{"compound": "zinc-blende ZnS", "space_group": "F-43m", "system": "+0.8% uniaxial strain along [001]", "method": "GGA-PBE", "cell volume per atom [Å³/atom]": 20.2, "measured": "unstrained ZnS (F-43m): volume 19.09 Å³/atom (diffraction)"}
{"compound": "ordered GaTe0.25Se0.75", "space_group": "P3m1", "system": "+1.2% uniaxial strain along [11-20]", "method": "PBE+D3(BJ)", "cell volume per atom [Å³/atom]": 26.1}
{"compound": "MoSSe", "space_group": "P-6m2", "method": "GFN1-xTB (tight binding)", "remark": "doubtful: it relaxed to a cell whose proportions differ from the given one's by over 8%", "cell volume per atom [Å³/atom]": 19.0}
{"compound": "cubic caesium lead fluoride", "space_group": "Pm-3m", "system": "at 2 GPa", "method": "GGA-PBE", "cell volume per atom [Å³/atom]": 22.5, "measured": "CsPbF3 (Pm-3m) at ambient pressure: volume 21.77 Å³/atom (diffraction)"}
{"compound": "MgRhAs2", "space_group": "R3m", "method": "GGA-PBE", "cell volume per atom [Å³/atom]": 23.9}
{"compound": "ZnIn2SnO6", "space_group": "P-6m2", "system": "at 15 GPa", "method": "DFT-LDA", "cell volume per atom [Å³/atom]": 11.5}
{"compound": "Nb2CN", "space_group": "Pm", "system": "-2% biaxial strain in the (100) plane", "method": "CHGNet 0.3.0 (machine-learned potential)", "cell volume per atom [Å³/atom]": 11.2}
{"compound": "Ga6P5As", "space_group": "P3m1", "system": "+1% biaxial strain in the (0001) plane", "method": "PBE+D3", "cell volume per atom [Å³/atom]": 21.7}
{"compound": "Mn2CuAl", "space_group": "Pmmm", "method": "DFT-LDA", "cell volume per atom [Å³/atom]": 11.7}
{"compound": "MgAgP", "space_group": "Pnma", "system": "-1.5% biaxial strain in the (001) plane", "method": "GGA-PBE", "cell volume per atom [Å³/atom]": 17.5}
{"compound": "hcp Ni", "space_group": "P63/mmc", "method": "DFT-LDA", "cell volume per atom [Å³/atom]": 10.1, "measured": "Ni (Fm-3m): volume 10.94 Å³/atom (293 K, diffraction)"}
{"compound": "Sn2Ge2SeTe3", "space_group": "Pm", "system": "-0.5% biaxial strain in the (001) plane", "method": "r²SCAN+rVV10", "cell volume per atom [Å³/atom]": 28.9}
{"compound": "Hf4AlSiC2", "space_group": "Pm", "system": "at 20 GPa", "method": "GGA-PBEsol", "cell volume per atom [Å³/atom]": 13.9}
{"compound": "Ta4N5", "space_group": "I4/m", "system": "+2% biaxial strain in the (110) plane", "method": "GGA-PBEsol", "cell volume per atom [Å³/atom]": 11.3}
{"compound": "KCdBi", "space_group": "P4/nmm", "method": "PBEsol+D3(BJ)", "cell volume per atom [Å³/atom]": 30.4}
{"compound": "Sr4AlNbO8", "space_group": "C2/m", "method": "PET-MAD-S 1.6 (machine-learned potential)", "cell volume per atom [Å³/atom]": 13.7}
{"compound": "InGaAlN3", "space_group": "Cm", "system": "+1.5% biaxial strain in the (001) plane", "method": "GGA-PBEsol", "cell volume per atom [Å³/atom]": 12.6}
{"compound": "FeNi2", "space_group": "Cmcm", "method": "GGA-PBE", "cell volume per atom [Å³/atom]": 11.2}
{"compound": "Au6Cr2O8BrCl", "space_group": "P4mm", "method": "PET-OMat-S (machine-learned potential)", "remark": "doubtful: it relaxed to a cell whose proportions differ from the given one's by over 8%", "cell volume per atom [Å³/atom]": 20.0}
{"compound": "Mg3ZnS4", "space_group": "C2/m", "method": "PET-OMat-S (machine-learned potential)", "cell volume per atom [Å³/atom]": 17.6}
{"compound": "HfZrTi2O8", "space_group": "I-4", "method": "MACE-MPA-0 (machine-learned potential)", "cell volume per atom [Å³/atom]": 11.0}
{"compound": "HfMoSi2", "space_group": "Pmm2", "method": "SCAN", "cell volume per atom [Å³/atom]": 15.8}
{"compound": "W2Mo2S3Se5", "space_group": "P3m1", "system": "at 8 GPa", "method": "PET-OMAD-S+D3(BJ) (machine-learned potential)", "cell volume per atom [Å³/atom]": 16.4}
{"compound": "Heusler Co2FeGe", "space_group": "Fm-3m", "method": "SevenNet-l3i5 (machine-learned potential)", "cell volume per atom [Å³/atom]": 11.8}